DFT results

Calculations on AgCuSn (I4/mmm) (+1% uniaxial strain along [110]) with PBE yield an average DOS within approximately ±0.2 eV of the Fermi level of 0.342 states/eV per atom, a strain-induced change in total energy of 0.429 meV atom⁻¹ and a uniaxial stress (tension positive) of 0.580 GPa.

With SevenNet-0 (machine-learned potential), we obtain for rhombohedral Al6P5As (No. 146) (remark: without LO-TO splitting) a top zone-centre optical mode of 393 cm^-1.

Calculations on monoclinic SnGeSi10 (No. 8) (-1% (100) biaxial strain) with PBE yield a theoretical minimum vertical band gap of 0.833 eV.

Calculations on monoclinic TiSi5N8 (No. 6) with PBEsol yield an a of 7.703 Å, a lattice parameter b of 2.949 Å, a c lattice constant of 7.738 Å, a crystallographic density D_x of 3.240 g/cm³, a nearest-neighbor distance averaged over all atoms of 1.745 Å and a cell angle beta (conventional cell) of 118.9 deg.

Calculations on cubic Ba2ZrTiO6 (No. 225) with PBE yield a lowest optical phonon frequency at Γ (imaginary shown as negative) of 83.16 cm^-1.

Calculations on a two-dimensional structure of Al4TeSeS2 with B3LYP+D3(BJ)-ATM yield a theoretical VBM–CBM gap of 2.80 eV.

With PET-OMat-S (machine-learned potential), we obtain for hexagonal MnFeGe2 (No. 191) a lowest optical phonon frequency at Γ (imaginary shown as negative) of 95.21 cm^-1.

Calculations on orthorhombic RuNiGe2 (No. 31) (-3% (010) biaxial strain) with PBEsol yield a volume of 13.6 Å³ per atom.

With WC, we obtain for orthorhombic Mg3PAs (No. 25) a volume of 22.8 Å³ per atom.

Calculations on 4H-Ge (shear strain of +5.4% between the [1-100] and [11-20] directions) with PET-MAD-S 1.6 (machine-learned potential) yield a lowest optical phonon frequency at Γ (imaginary shown as negative) of 48.08 cm^-1.

With r2SCAN, we obtain for Fe3PdN (Pm-3m) a volume of 11.4 Å³ per atom.

With rev-vdW-DF2, we obtain for hexagonal WNbS4 (No. 187) a formation enthalpy of -1.08 eV per atom.

With PET-MAD-S 1.6 (machine-learned potential), we obtain for Ca2SrTi3O9 (Amm2) (-4.5% uniaxial strain along [100], other dimensions held) a strain-induced change in total energy of 27.18 meV atom⁻¹ and a uniaxial stress (tension positive) of -17.41 GPa.

Calculations on In2NSb (R3m) (-0.75% uniaxial strain along [11-20]) with r2SCAN (remark: doubtful) yield an avg. Fermi velocity v_F of 5.078 10⁵ m/s.

With MACE-MPA-0 (machine-learned potential), we obtain for cubic LaH3 (No. 225) (+0.5% [110] uniaxial strain) (remark: without LO-TO splitting) a top zone-centre optical mode of 958 cm^-1.

Calculations on monoclinic KCoVF6 (No. 15) with r2SCAN yield a max. atomic spin moment m_s of 2.760 μ_B.

In experiments on CeB6 (Pm-3m), the density is 4.797 g/cm³ and a = 4.141 Å (cubic hexaboride). Calculations on cubic CeB6 (No. 221) with PBE yield a crystallographic density D_x of 4.877 g/cm³, a nearest-neighbor distance averaged over all atoms of 1.834 Å, an a of 4.117 Å and an average nearest-neighbor distance at the 24-coordinate Ce site of 3.024 Å.

Calculations on rhombohedral BiSbSe3 (No. 160) with r2SCAN+D4 yield a formation enthalpy of -0.36 eV per atom.

With PBE, we obtain for tetragonal BaZrO2Cl2 (No. 99) an electron effective mass m* of 0.75 mₑ.

Calculations on Hg3SeTe2 (C222) with TPSS yield a theoretical VBM–CBM gap of 0.00 eV.

Calculations on tetragonal Sr2ScNbO6 (No. 123) (in the Ca2ScNbO6 lattice) with PBE yield a theoretical VBM–CBM gap of 0.77 eV.

Calculations on monoclinic Pt3PdSi4 (No. 6) with rSCAN yield an average DOS within approximately ±0.2 eV of the Fermi level of 0.218 states/eV per atom.

With PBEsol, we obtain for simple cubic BaBiO3 (optimized from Pm-3m input geometry) a formation enthalpy of -1.89 eV per atom.

Calculations on orthorhombic SnSi3O8 (No. 65) (under uniaxial strain of +2.4% in the [100] direction, other dimensions fixed) with PET-MAD-S 1.6 (machine-learned potential) yield a strain-induced change in total energy of 8.317 meV atom⁻¹ and a uniaxial stress (tension positive) of 12.17 GPa.

As measured, S (Fddd) has a band gap of 2.65 eV (direct). Calculations on trigonal S (No. 154) with PBE yield a theoretical VBM–CBM gap of 1.97 eV.

Measurements on WO3 (P21/c) find a band gap of 2.7 eV. With PBE, we obtain for monoclinic WO3 (No. 14) a theoretical VBM–CBM gap of 1.43 eV.

Calculations on trigonal TaNbCo4 (No. 164) (+2% (0001) biaxial strain) with MACE-MPA-0 (machine-learned potential) yield a volume of 13.0 Å³ per atom.

Calculations on hexagonal CaAuAs (No. 194) (+1% (10-10) biaxial strain) with PBEsol yield a strain-induced change in total energy of 1.412 meV atom⁻¹ and an average in-plane normal stress (+ tensile, − compressive) of 1.073 GPa.

Experiment gives unstrained Li3N (P6/mmm) a static permittivity of 6 (along c, infrared reflectivity). With r2SCAN, we obtain for alpha-Li3N (+1% (0001) biaxial strain) a total (electronic + ionic) dielectric constant of 10.2.

With PBE+D3(BJ), we obtain for ZrTiSe2S2 (P3m1) (+1% biaxial strain in the (0001) plane) an average DOS within approximately ±0.4 eV of the Fermi level of 0.236 states/eV per atom, a strain-induced change in total energy of 1.632 meV atom⁻¹ and an average in-plane normal stress (+ tensile, − compressive) of 1.307 GPa.

Calculations on hexagonal ZrN (No. 194) with r2SCAN (remark: without LO-TO splitting) yield a top zone-centre optical mode of 467 cm^-1.

Calculations on Ga6AsN5 (P31m) (-0.8% biaxial strain in the (0001) plane) with SevenNet-0 (machine-learned potential) yield a volume of 13.3 Å³ per atom.